Simulation summary

crystal	symmetry	system	method	remark	result	lab value
manganese(II) selenide	R-3m	-	HSE03	-	maximum local spin moment 4.398 μ_B	-
copper(II) molybdate	P2/c	-	r2SCAN	-	maximum local spin moment 0.684 μ_B	-
LaNiO2	P4/mmm	-	mBEEF	doubtful	maximum local spin moment 0.989 μ_B	-
CoAl2SeO8	Cmmm	-	MS1	-	maximum local spin moment 0.688 μ_B	-
BaCuCrF6	C2	-	MS2	-	maximum local spin moment 2.714 μ_B	-
CaFe7O12	Im-3	with the lattice vectors of CaZn7O12	HSE06	-	maximum local spin moment 4.140 μ_B	-
chromium(III) phosphate	Cmcm	15 GPa	PBEsol	doubtful: two programs disagree under PBEsol	maximum local spin moment 2.771 μ_B	CrPO4 (β, CrVO4 type, Cmcm) at ambient pressure: ordered moment = 2.5 μB (for Cr, neutron diffraction)
CuMnGaS3	P1	up-up-down-down antiferromagnetic order	WC	-	maximum local spin moment 4.273 μ_B; relative total energy (ferromagnetic start = 0) -10.75 meV per Mn atom	-
cubic perovskite KUO3	-	-	PBEsol+SOC	-	maximum local spin moment 0.816 μ_B; highest atom-resolved orbital moment mL in absolute value 0.911 μ_B	ordered moment = 0.2 μB (for U, low-temperature neutron powder diffraction)
manganese mononitride	I4/mmm	under biaxial strain of +2% in the (001) plane, other dimensions fixed	HSE12	-	maximum local spin moment 3.666 μ_B	unstrained MnN (theta-MnN, tetragonally distorted NaCl type, I4/mmm): ordered moment = 3.3 μB (for Mn, 300 K, neutron powder diffraction)
NaSr2Fe2N3	Cc	with the lattice vectors of NaBa2Fe2N3	PBEsol	-	maximum local spin moment 2.066 μ_B	-
FeTeCl7	P1	at 4 GPa	HSE06+D3(BJ)	-	maximum local spin moment 3.961 μ_B	-
nickel pyrovanadate	C2/c	with the lattice vectors of Zn2V2O7	HSE06	-	maximum local spin moment 1.739 μ_B	-
Co8NiAg	P3m1	+3% biaxial strain in the (11-20) plane	PBEsol	-	maximum local spin moment 1.693 μ_B; E(ε) − E(0) 21.69 meV/atom; avg. in-plane stress (+ = tension) 10.29 GPa	-
Mg2Mn4Se4TeS	Cm	-	r2SCAN	-	maximum local spin moment 4.349 μ_B	-
Mn3WO6	R-3	-1% uniaxial strain along [11-20]	PBEsol	not the ground state	maximum local spin moment 4.364 μ_B; E(ε) − E(0) 0.493 meV/atom; uniaxial tensile stress (negative in compression) -1.183 GPa	unstrained Mn3WO6 (Ni3TeO6-type, R3): ordered moment = 4.4 μB (for Mn, 5 K, neutron powder diffraction)
RuAgF6	R-3	-	HLE17	-	maximum local spin moment 2.200 μ_B	-
perovskite potassium nickel trifluoride	Pm-3m	(001) plane strained biaxially by -1.5%	TPSS	-	maximum local spin moment 1.596 μ_B	unstrained KNiF3 (perovskite, Pm-3m): ordered moment = 1.9 μB (for Ni, neutron diffraction)
K2LiTiCl6	P-3m1	-	optB88-vdW	-	maximum local spin moment 0.882 μ_B	-
Ag2FeCuP2O8	P-4	-	LDA+U	-	maximum local spin moment 3.735 μ_B	-
DyCsSe2	R-3m	on the lattice of DyTlSe2	AM05+U	doubtful: the cells may be in different spin or electronic states, so their differences needn't come from the stated change	maximum local spin moment 4.950 μ_B	-
Tl3MnCl5	I4/mcm	-	mTASK	-	maximum local spin moment 4.601 μ_B	-
KPrO2	R-3m	-	HSE06	-	maximum local spin moment 1.918 μ_B	-
Ge2MnSe4	C2/m	spins parallel	PBEsol	-	maximum local spin moment 3.508 μ_B	-